First-principles data

At the r2SCAN level, NbRhBa2O6 [Fm-3m] shows a theoretical smallest direct gap of 1.36 eV.
At the HSE06 level, SiAsH5 [Cmc21] shows a theoretical smallest direct gap of 5.24 eV.
According to HSE06, Ti2LaKO6 [I-42m] has a theoretical smallest direct gap of 3.44 eV, a volumetric mass density of 5.23 g/cm^3 and a signed distance to the hull of all other phases (positive above) of 47 meV atom⁻¹.
At the r2SCAN+U level, Mn7O6F2 [Imm2] shows a theoretical smallest direct gap of 1.35 eV.
At the HSE06 level, MgKP [P4/nmm] shows a theoretical smallest direct gap of 2.54 eV, a volumetric mass density of 2.09 g/cm^3 and a signed distance to the hull of all other phases (positive above) of -164 meV atom⁻¹.
According to HSE06, VCdBr4 [P2/m] has a theoretical smallest direct gap of 3.22 eV.
Measurements on SiAs (C2/m) find a band gap of 1.45 eV (powder, diffuse reflectance). According to HSE06, monoclinic SiAs [C2/m] has a theoretical smallest direct gap of 1.94 eV.
At the HSE06 level, La3O3TeI [P4/nmm] shows a theoretical smallest direct gap of 3.00 eV.
According to HSE06, BiLuSe3 [R3m] has a theoretical smallest direct gap of 1.45 eV.
According to HSE06, thallium cadmium trichloride (TlCdCl3) [Pnma] has a theoretical smallest direct gap of 4.30 eV.
At the r2SCANh level, AlZnNaN2 [P21/m] shows a theoretical smallest direct gap of 2.23 eV, a volumetric mass density of 4.02 g/cm^3 and a signed distance to the hull of all other phases (positive above) of 11 meV atom⁻¹.
According to HSE06, Cd4CsS4Br [P3m1] has a theoretical smallest direct gap of 2.40 eV.
In the lab, K2Ca(CO3)2 (R-3m) shows a density of 2.61 g/cm³ (buetschliite). According to r2SCANh, K2Ca(CO3)2 [R-3m] has a theoretical smallest direct gap of 6.05 eV, a volumetric mass density of 2.64 g/cm^3 and a signed distance to the hull of all other phases (positive above) of -18 meV atom⁻¹.
Experiment gives BiSeBr (Pnma) a band gap of 1.5 eV (experimental value quoted from Springer Materials) and a density of 6.94 g/cm³ (298 K, X-ray). Experiment gives BiSeBr (Pnma) a smallest direct gap of 1.54 eV (film, room-temperature photoluminescence peak). At the HSE06+D3 level, bismuth selenide bromide (BiSeBr) [Pnma] shows a theoretical smallest direct gap of 2.35 eV, a theoretical band gap in the presence of spin-orbit coupling of 1.45 eV, a volumetric mass density of 7.27 g/cm^3 and a signed distance to the hull of all other phases (positive above) of -21 meV atom⁻¹.
At the HSE06 level, OsBiSe [P21/c] shows a theoretical smallest direct gap of 1.48 eV.
At the HSE06 level, As2NH3I4 [P1] shows a theoretical smallest direct gap of 2.90 eV.